tetragonal ordered MgSe0.8Te0.2 (I-4m2, #119) by DFT (PBEsol) => volume per atom 27 Å^3/atom
BaHfTi2O7 (Imma), at 16 GPa by MACE-MPA-0 (machine-learned potential) => volume per atom 12 Å^3/atom
rhombohedral NbTiCGe (R3m, #160) by MS2 => volume per atom 14 Å^3/atom
cubic ordered Sc0.25In0.75N (Pm-3m, #221) by DFT-LDA => volume per atom 12 Å^3/atom
orthorhombic ordered TiGa0.5Al0.5 (Pmmm, #47) by PET-OMAD-S (machine-learned potential) => volume per atom 15 Å^3/atom
monoclinic AlGaInAs3 (Cm, #8), Cm order with 71% unlike pairs by PET-OMAD-S (machine-learned potential) => volume per atom 24 Å^3/atom
monoclinic TaScAs2I2 (Pm, #6), at 1 GPa by PBE+D3(BJ) => volume per atom 26 Å^3/atom
Ir3Te5Se (Cm), +1.6% biaxial strain in the (010) plane by PET-MAD-S 1.6 (machine-learned potential) => volume per atom 24 Å^3/atom
Li2InAlTe4 (I-4) by DFT (PBEsol) => volume per atom 31 Å^3/atom
antifluorite Rb2Se by SCAN => volume per atom 43 Å^3/atom [observed: volume = 42.97 Å³/atom (diffraction)]
monoclinic HgZnCd4Te6 (Pm, #6) by r2SCAN meta-GGA => volume per atom 34 Å^3/atom
orthorhombic Ga4CoSm (Cmcm, #63) by DFT (PBE) => volume per atom 18 Å^3/atom [observed: volume = 17.32 Å³/atom (293 K, diffraction)]
trigonal TiCl2 (P-3m1, #164), at 1 GPa by PBE+D3(BJ) => volume per atom 18 Å^3/atom
orthorhombic TiSi2O6 (C222, #21), +2% uniaxial strain along [100] by DFT (PBEsol) => volume per atom 16 Å^3/atom
tetragonal CuO (P4_2/mmc, #131) by DFT (PBE) => volume per atom 11 Å^3/atom [observed: CuO (C2/c): volume = 10.13 Å³/atom (diffraction)]
hexagonal WTiCP (P-6m2, #187) by DFT (PBE) => volume per atom 13 Å^3/atom
monoclinic ordered Ga0.5Al0.5N (Pm, #6) by SevenNet-0+D3(BJ) (machine-learned potential) => volume per atom 11 Å^3/atom
trigonal AlGa2In3As6 (P3m1, #156) by PET-OMat-S+D3(BJ) (machine-learned potential) => volume per atom 26 Å^3/atom
rutile TiO2 (P4_2/mnm, #136) by PET-OMAD-S (machine-learned potential) => volume per atom 10 Å^3/atom [observed: volume = 10.40 Å³/atom (diffraction)]
monoclinic Hf2Ti3C2N3 (Cm, #8), -1.5% biaxial strain in the (010) plane by DFT (PBEsol) => volume per atom 10 Å^3/atom
tetragonal Al6WNb (P4/mmm, #123), at 8 GPa by r2SCAN+SOC => volume per atom 15 Å^3/atom
trigonal MoTaN2 (P3m1, #156) by r2SCAN meta-GGA => volume per atom 10 Å^3/atom
trigonal PbSiCSn (P3m1, #156) by MACE-MPA-0 (machine-learned potential) => volume per atom 21 Å^3/atom
HfZrNb2Si4 (Pmmm) by PET-MAD-S 1.6 (machine-learned potential) => volume per atom 17 Å^3/atom
Mn2PF (R-3m) by DFT (PBEsol) (remark: not the ground state) => volume per atom 13 Å^3/atom
GaAs (P63/mmc) by DFT-LDA => volume per atom 19 Å^3/atom [observed: GaAs (F-43m): volume = 22.59 Å³/atom (diffraction)]
monoclinic SnPdCu2 (P2_1/m, #11) by PET-OMAD-S (machine-learned potential) => volume per atom 14 Å^3/atom
wilkmanite (Ni3Se4) (C2/m), +4.5% biaxial strain in the (010) plane by BLYP => volume per atom 20 Å^3/atom [observed: unstrained Ni3Se4 (C2/m): volume = 16.79 Å³/atom (diffraction)]
monoclinic Cr3NbTa4C4 (Pm, #6) by r2SCAN meta-GGA => volume per atom 12 Å^3/atom
trigonal ordered AlP0.25As0.75 (P3m1, #156) by DFT (PBE) => volume per atom 23 Å^3/atom
InGaAl2O6 (R3), -2% biaxial strain in the (10-10) plane by MACE-MPA-0 (machine-learned potential) => volume per atom 10 Å^3/atom
hexagonal Co3Cu5 (P-6m2, #187) by DFT (PBE) => volume per atom 13 Å^3/atom